Calculated properties

Formula, Space group, System, Theory, Remark, Result, experimental value
Ta3NbN4O4, Cm, -, DFT-PBE, -, "energy of mixing ΔE_mix (reference states: TaNO and NbNO, both in space group C2/m) 4.374 meV/atom", -
orthorhombic Cu2Se, Cmcm, "As at the Se position (As(Se)), 12.5% As-doped", DFT-r2SCAN, -, density of states N(E) averaged over approximately E_F ± 0.4 eV 0.124 states/eV per atom, -
tetragonal ZrSiTe, P4/nmm, "(100) facet, 14.9 Å thick", DFT-PBEsol, -, average nearest-neighbor distance 2.724 angstrom; slab thickness d between the centres of the outermost atoms 13.37 angstrom; closest atom–atom distance 2.483 angstrom, -
rhombohedral Ga2PAs, R3m, "Si at the P position (Si(P)) (site 2 of 2), 12.5% Si-doped", DFT-PBE, -, theoretical max. energy gap near E_F 0.640 eV; theoretical occupied-unoccupied gap 0.000 eV, "undoped Ga2PAs (alloy, F-43m): band gap 2.0 eV (300 K)"
tetragonal WGeSi, I4mm, "(100) facet, 8.1 Å thick", MS2, doubtful: it includes the strain energy of another functional's geometry, surface energy γ 2.58 J/m^2, -
zinc-blende ZnS, F-43m, -, DFT-PBE, -, bulk elastic modulus 68 GPa, bulk modulus 77.1 GPa
trigonal GaAl2PAs2, P3m1, "(11-20) facet, 5.9 Å thick", DFT-PBE, -, conduction band minimum below the vacuum level 5.02 eV, -
rhombohedral MgAl, R-3m, "Ge at the Al position (Ge(Al)), 1/16 substitution", optB88-vdW, -, density of states N(E) averaged over approximately E_F ± 0.4 eV 0.426 states/eV per atom, -
Ag, -, "(001)-oriented slab, thickness ≈ 10 Å, In substituted for the outermost Ag", DFT-PBEsol, -, average nearest-neighbor distance 2.867 angstrom; thickness between the outermost atoms 8.729 angstrom; nearest-neighbor distance between a substituted site and the rest of the film 3.090 angstrom, -
HfTi3N2, Amm2, "(010) surface, 7.0 Å film", DFT-PBEsol, -, work function Φ 3.64 eV, -
trigonal Hf2S3Se, P3m1, "As at the S position (As(S)) (site 3 of 3), 1/12 substitution", PBE+D3(BJ), -, ΔE_sub 2.67 eV, -
InGaS2, P63mc, -, optB88-vdW, -, electron effective mass m* 0.16 m₀, -
VCrAs2, Pmc21, "(010) surface, 6.2 Å film", DFT-r2SCAN, -, average nearest-neighbor distance 2.353 angstrom; slab thickness d between the centres of the outermost atoms 4.416 angstrom; closest atom–atom distance 2.312 angstrom, -
monoclinic Cs2Hg2Sb2SeS5, Cm, -, DFT (LDA), -, electron effective mass m* 0.25 m₀, -
Y3ScO6, P3m1, "Cl substituting for O (next to 4 Y), 1 in 18", DFT-PBEsol, -, a-axis lattice constant 3.573 angstrom; cell parameter along the c axis 12.86 angstrom; avg. dopant–NN distance (4 neighbors) 2.872 angstrom; relative change in volume per atom 12.60 %, -
Ni3Al4, C2/m, "(001) surface, 4.5 Å film", DFT-PBEsol, -, work function Φ 4.51 eV, -